Computed values

HSE06 run on Sc2NiAl3 (R-3m) finished: computed Eg = 0.0 eV
SCAN run on cubic LaTiO3 (Pm-3m), at a pressure of 16 GPa finished: computed Eg = 0.0 eV; vs measured: LaTiO3 (Pnma) at ambient pressure: band gap 0.2 eV (300 K, optical conductivity)
GAM run on Au2CuSn4 (C2/m), at a pressure of 0.5 GPa finished: computed Eg = 0.0 eV
HSE06 run on TiCo2Sn (P4/mmm), (001)-plane biaxial strain: +1% (remark: doubtful) finished: computed Eg = 0.0 eV
HSE06 run on La2Ag3Ni (Pmm2) finished: computed Eg = 0.0 eV
PBEsol+DMFT run on Ba4CuAgAu2O8 (I4/mmm), at a pressure of 2.5 GPa finished: computed Eg = 0.0 eV
HSE06 run on MgTaAg6 (P4/mmm), on the lattice of MgTaPd6 finished: computed Eg = 0.0 eV
PBEsol run on HfNb2Si2C5 (R3m), (0001)-plane biaxial strain: -1.5% finished: computed Eg = 0.0 eV
r2SCAN run on GaB2P2Sb (P3m1) finished: computed Eg = 0.4 eV
TPSS run on KCN (R3m) finished: computed Eg = 5.5 eV
r2SCAN run on ZnGa2Se4 (Fd-3m) finished: computed Eg = 0.9 eV; vs measured: ZnGa2Se4 (phase not stated): band gap 2.2 eV (298 K, approximate value)
r2SCAN run on CdHfRh4Zn2 (P4/mmm) finished: computed Eg = 0.0 eV
MGGAC run on GeH3Cl (Cmc2_1), at a pressure of 3 GPa finished: computed Eg = 5.7 eV
PBEsol run on VNi5Cu2 (I4/mmm) finished: computed Eg = 0.0 eV
HSE06 run on Cs3Au2I (C2/c) finished: computed Eg = 3.4 eV
WC run on MnCoZn2 (I4/mmm) finished: computed Eg = 0.0 eV
HSE06 run on Sr2AlNbO6 (Fm-3m), +2.25% biaxial strain in the (111) plane finished: computed Eg = 4.4 eV
r2SCAN run on YZrFe2CGe2 (Cm) finished: computed Eg = 0.0 eV
PBEsol+DMFT run on Hf2VSe4Te2 (C2/m), at a pressure of 3 GPa finished: computed Eg = 0.0 eV
PBEsol run on Na9AsTe3 (Pm-3m) finished: computed Eg = 0.6 eV
r2SCAN run on Co2PdPtMn8 (C2/m), cell parameters taken from Co2PdPtNi8 finished: computed Eg = 0.0 eV
OFR2 run on Sr2FeO4 (I4/mmm), spins parallel finished: computed Eg = 0.0 eV
r2SCAN run on Pb2Hg2SnSe5 (R3m) finished: computed Eg = 0.0 eV
HSE06+D3(BJ) run on AlGa5N5As (P-6m2) finished: computed Eg = 0.8 eV